Computed values

## α-lithium aluminum oxide (R-3m, no. 166)
r2SCAN results
electronic permittivity: 2.91
lowest optical vibration: 258 cm⁻¹
highest vibration at Γ, with the longitudinal shift: 856 cm⁻¹
polar coupling factor 1/ε∞ − 1/ε0: 0.253

## Al1 Si1 Sr1 (P-6m2, no. 187)
r2SCAN results
width of the hyperbolic range of photon energy: 0.12 eV
chroma C*: 7
lightness L*: 67
redness a*: -7
yellowness b*: -3
least plasma energy over polarisations: 3.23 eV

## Li4 O5 U1 (I4/m, no. 87)
HSE06 results
magnetic moment: 0.00 μB/atom

## Ga1 Hg1 Li1 Mg1 (F-43m, no. 216)
r2SCAN results
density: 6.84 g/cm³
cohesive energy: 1.88 eV/atom
states at Fermi level: 0.30 per eV per atom

## Sb2 Sn3 Te3 (P4/mmm, no. 123)
a learned potential, harmonic, on a structure that the potential relaxed and DFT didn't results
lowest optical phonon at Γ (negative if imaginary) by a learned potential: -118 cm⁻¹
highest phonon at Γ without the LO shift by a learned potential: 119 cm⁻¹
lowest phonon among the waves that double the cell (negative if imaginary) by a learned potential: -113 cm⁻¹
most imaginary phonon (negative, or 0 if there is none) by a learned potential: -118 cm⁻¹
top of the phonon spectrum by a learned potential: 147 cm⁻¹

## Ca1 O3 Sr1 Zn1 (Cmcm, no. 63)
r2SCAN results
magnetic moment: 0.00 μB/atom

## F9 Rb1 Zr2 (Pnma, no. 62)
r2SCAN results
remark: without LO-TO splitting
highest zone-center phonon: 552 cm-1

## C1 Cr1 N4 V4 (Amm2, no. 38)
r2SCAN results
magnetic moment: 0.00 μB/atom

## Al1 Sc1 Se3 (C2/m, no. 12)
r2SCAN+rVV10 results
calculated band gap: 1.80 eV

## RbLiHfTe3 (P21/m)
r2SCAN results
calculated least direct gap: 0.83 eV

## Ca2MnZnSb2F2 (Pccm)
HSE06 results
calculated least direct gap: 1.42 eV

## ZrGeTe4 (Cmc21)
r2SCAN+D4 results
magnetic moment: 0.00 μB/atom

## As1 Pd1 (Pm-3m, no. 221)
r2SCAN, from the optical spectrum results
plasma energy of the free electrons: 8.19 eV

## C1 Ti1 V1 (R3m, no. 160)
r2SCAN results
largest atomic moment: 0.39 μB
magnetisation: 0.00 T
size of the spin polarisation at Fermi level: 0.0 %
lead of parallel spins over the best other order: -13 meV per magnetic atom

## NaCuIn2O4 (P-3m1)
HSE06 results
calculated least direct gap: 2.65 eV

## C4 N4 Se4 Sr1 Zn1 (I-4c2, no. 120)
r2SCAN results
magnetic moment: 0.00 μB/atom

## As2 H1 Na5 (Amm2, no. 38)
r2SCAN with independent particles and r2SCAN's gap, at long wavelengths results
long-wave birefringence by independent particles: 0.142
long-wave refractive index by independent particles: 2.46

## beta-ditantalum nitride, wavelength: 633, thickness: 10
PBEsol, for the best-conducting or the mean polarisation results
energy of the lowest plasmon for the best-conducting or the mean polarisation: 22.50 eV

## Hg2 O8 Te2 W1 (C2/c, no. 15)
HSE06 results
volume: 24.7 Å³/atom

## AuCl (gold monochloride) (Cmme, no. 67)
r2SCAN results
formation energy: -0.31 eV/atom
measured: AuCl (I41/amd): formation enthalpy -35 kJ/mol, or -0.18 eV/atom (298 K, thermochemical tables)

## Ag3 Ba2 Ge5 (P-4m2, no. 115), compare: unasked
PBEsol results
volume in PBEsol: 22.28 Å³ per atom
formation energy in PBEsol: -0.369 eV per atom

## SrBiI (P4/nmm), wavelength: 633, thickness: 10
PBE results
least plasma energy over polarisations: 0.42 eV
width of the clear window above the lowest plasmon: 0.00 eV
reflectance at 633 nm: 60 %
plasmonic quality −ε1/ε2 at 633 nm: 0.00
lightness L*: 65
redness a*: 28

## Ge1 Na1 O4 Sc1 (Pnma, no. 62)
r2SCAN results
volume: 13.3 Å³/atom

## Ca2 H5 Rh2 (P4/mmm, no. 123)
r2SCAN results
volume: 10.3 Å³/atom

## cubic potassium hexabromopalladate(IV)
HSE06+D3 results
calculated band gap: 1.23 eV

## Mg2 S4 Ti1 (Cmmm, no. 65)
HSE06 results
magnetic moment: 0.00 μB/atom

## Ba1 Ge1 H1 In1 (P3m1, no. 156)
HSE06 results
calculated band gap: 0.83 eV

## VTc4FeGe2 (P4/mmm)
PBE results
calculated band gap: 0.00 eV

## Cl9 Rb3 Sb2 (P-3m1, no. 164)
r2SCAN+rVV10 results
formation energy: -1.65 eV/atom

## ordered K1.5Na0.5SO4 (P-3m1, no. 164)
r2SCAN+rVV10 results
lowest optical vibration at Γ: -51 cm⁻¹
highest vibration at Γ, with the longitudinal shift: 1286 cm⁻¹

## half-Heusler ZrRuSb
r2SCAN+rVV10 results
magnetic moment: 0.00 μB/atom

## Be(N3)2 (beryllium azide) (P-4m2, no. 115)
r2SCAN+rVV10 results
magnetic moment: 0.00 μB/atom